Simulation summary

delta-GaSe was studied in r²SCAN+rVV10, where its volume per atom equals 25 Å^3/atom. Experiment gives it a volume of 24.41 Å³/atom (diffraction).
rhombohedral LaAlO3 (space group R-3c) was studied in SevenNet-0 (machine-learned potential), where its volume per atom equals 11 Å^3/atom. When it is measured, the volume is 11.05 Å³/atom (diffraction).
Ag2ZnSnTe4 (space group I-42m) (-3% uniaxial strain along [001]) was studied in MACE-MPA-0 (machine-learned potential), where its volume per atom equals 33 Å^3/atom.
Within PET-OMAD-S (machine-learned potential), dolomite CaMgC2O6 (space group R-3) (-2.4% equibiaxial strain in (0001)) is found to have a volume per atom of 10 Å^3/atom. Measurements on unstrained CaMgC2O6 (R-3) find a volume of 10.67 Å³/atom (297 K, diffraction).
intermetallic FeAl (space group Pm-3m) was studied in GGA-PBEsol, where its volume per atom equals 12 Å^3/atom. Experiment gives it a volume of 12.32 Å³/atom (diffraction).
Zr2TiMoSe8 (zirconium titanium molybdenum selenide) (space group P2/m) was studied in rev-vdW-DF2, where its volume per atom equals 23 Å^3/atom.
Within WC, TaVO5 (tantalum vanadium oxide) (space group Pmn2_1) (+1.6% equibiaxial strain in (010)) is found to have a volume per atom of 13 Å^3/atom. Measurements on unstrained TaVO5 (Pnma) find a volume of 16.19 Å³/atom (diffraction).
Within MACE-MPA-0 (machine-learned potential), γ-ZrH (space group P4_2/mmc) is found to have a volume per atom of 13 Å^3/atom. When it is measured, the volume is 13.01 Å³/atom (diffraction).
Within SevenNet-0 (machine-learned potential), ordered Cd0.5Zn0.5Te (space group R-3m) is found to have a volume per atom of 26 Å^3/atom.
Within GGA-PBEsol, SnSi5Ge6 (space group Pmm2) is found to have a volume per atom of 22 Å^3/atom.
Within MACE-MPA-0+D3(BJ) (machine-learned potential), NaTaSe3 (space group R3c) is found to have a volume per atom of 24 Å^3/atom.
Ge2SbGaTe5 (space group P3m1) was studied in rev-vdW-DF2, where its volume per atom equals 29 Å^3/atom.
Within PET-OMat-S (machine-learned potential), Sr2H3I (space group P-3m1) (-1% uniaxial strain along [1-100]) is found to have a volume per atom of 20 Å^3/atom.
LaPt3B (space group Pm-3m) (at 4 GPa) was studied in GGA-PBEsol, where its volume per atom equals 16 Å^3/atom.
Within SevenNet-l3i5 (machine-learned potential), PdIr2Si3 (space group P4mm) (remark: doubtful: it relaxed to a cell whose proportions differ from the given one's by over 8%) is found to have a volume per atom of 14 Å^3/atom.
Within PET-OMat-S (machine-learned potential), GeO2 (space group C2/c) is found to have a volume per atom of 17 Å^3/atom. Experimentally, GeO2 (P42/mnm) has a volume of 9.23 Å³/atom (diffraction).
ordered Mg0.5Zn0.5SnO3 (space group R3) was studied in DFT-LDA, where its volume per atom equals 11 Å^3/atom.
Within CHGNet 0.3.0 (machine-learned potential), NbMoGe2Si2 (space group F222) (-0.75% uniaxial strain along [100]) is found to have a volume per atom of 15 Å^3/atom.
ordered ZrS0.5SeTe0.5 (space group Cm) was studied in vdW-DF-C09, where its volume per atom equals 25 Å^3/atom.
Within PET-MAD-S 1.6 (machine-learned potential), ZrSi3C2Ge2 (space group Pmm2) is found to have a volume per atom of 16 Å^3/atom.
Within GGA-PBE, stishovite (SiO2) is found to have a volume per atom of 8 Å^3/atom. Experiment gives it a volume of 7.79 Å³/atom (diffraction).
ordered HgSe0.5Te0.5 (space group R3m) was studied in r²SCAN, where its volume per atom equals 33 Å^3/atom.
Within PET-OMat-S (machine-learned potential), intermetallic Co4Pd3Ni (space group Amm2) (-1% equibiaxial strain in (001)) is found to have a volume per atom of 13 Å^3/atom.
Within r²SCAN, Ba2PbSnO6 (space group P4/mmm) (+0.5% biaxial strain in the (001) plane) is found to have a volume per atom of 15 Å^3/atom.
ScAl3N4 (space group P-43m) was studied in rVV10, where its volume per atom equals 12 Å^3/atom.
Within GGA-PBE, ordered Sc0.75Al0.25N (space group Pm-3m) is found to have a volume per atom of 11 Å^3/atom.
Within MACE-MPA-0 (machine-learned potential), AgLiTaNbO6 (space group R3) (uniaxial [0001] strain of -1%) is found to have a volume per atom of 12 Å^3/atom.
Within MACE-MPA-0 (machine-learned potential), MnFePtNi9 (space group P4mm) (-1.6% biaxial strain in the (110) plane) is found to have a volume per atom of 11 Å^3/atom.
TiTaWSi6 (titanium tantalum tungsten silicide) (space group P2) was studied in GGA-PBEsol, where its volume per atom equals 14 Å^3/atom.
Pb2TiSnO6 (lead titanium tin oxide) (space group Pmm2) (-2.4% equibiaxial strain in (001)) was studied in GGA-PBEsol, where its volume per atom equals 13 Å^3/atom.
Within r²SCAN+D3(BJ), WMo2VS8 (space group Pm) is found to have a volume per atom of 18 Å^3/atom.
MnTe (space group P63/mmc) (+3.6% biaxial strain in the (0001) plane) was studied in SevenNet-0 (machine-learned potential), where its volume per atom equals 25 Å^3/atom. In the lab, unstrained MnTe (Fm-3m) shows a volume of 26.73 Å³/atom (diffraction).